Compound	Space group	Case	Method	Remark	Result	experiment
Al$_{3}$CoTi$_{2}$	R$\bar{3}$m, rhombohedral	-	DFT (r2SCAN)	-	V/N 14.6 Å³ per atom	-
Ti2PtS4Se2	P3m1	-	DFT (LDA)	-	N(E) within ~0.2 eV of E$_{F}$ 0.245 states/eV per atom	-
Br$_{6}$SnZr	R$\bar{3}$, rhombohedral	-	PET-OMAD-S (machine-learned potential)	-	bulk elastic modulus 16 GPa	-
half-Heusler lithium zinc phosphide	-	under 12 GPa pressure	rSCAN	-	V/N 13.6 Å³ per atom	LiZnP (F-43m) at ambient pressure: volume 16.08 Å³/atom (diffraction)
Ge$_{2}$Pb$_{2}$Sn	Cm, monoclinic	-	WC	-	N(E) within ~0.2 eV of E$_{F}$ 0.173 states/eV per atom	-
Pb$_{3}$S$_{2}$Se	I4/mmm, tetragonal	under 1 GPa pressure	DFT (r2SCAN)	-	V/N 27.2 Å³ per atom	-
BC8 silicon	-	+1.5% [001] uniaxial strain	DFT (r2SCAN)	-	lowest zone-center optical phonon frequency (negative if imaginary) 174.8 cm⁻¹	-
CsF$_{6}$Ge$_{2}$Na	Pm, monoclinic	-	N12	doubtful	hole effective mass m$_{h}$* harmonically averaged over directions 2.511 m0	-
GaMo$_{2}$	I4/mmm, tetragonal	-	PET-MAD-S 1.6 (machine-learned potential)	-	E$_{f}$ -0.07 eV atom⁻¹	-
InWN3	R3c	on the lattice of YWN3	DFT (PBEsol)	without LO-TO splitting	top zone-centre optical mode 910 cm⁻¹	-
Cs2Na2OIBr	I4mm	-	DFT (LDA)	-	V/N 30.1 Å³ per atom	-
PbGe7	I-42m	-	WC	-	N(E) within ~0.2 eV of E$_{F}$ 0.057 states/eV per atom	-
Cd$_{2}$MgS$_{2}$Te	P3m1, trigonal	ε$_{biax}$ = +1.5% in the (0001) plane	GLLB-SC	-	calculated bandgap 1.09 eV	-
Sn2NbTe6	C2/m	-	hybrid DFT (HSE06)	doubtful: it includes the strain energy of another functional's geometry	E$_{f}$ -0.19 eV atom⁻¹	-
Ti2PtNiGe2	R3m	+2% uniaxial strain along [0001], other dimensions held	DFT (r2SCAN)	-	strain energy per atom 5.634 meV/atom; σ (uniaxial, tension positive) 5.460 GPa	-
Br$_{4}$CsK$_{2}$Rb	P2/m, monoclinic	-	hybrid DFT (HSE06)	-	V/N 41.4 Å³ per atom	-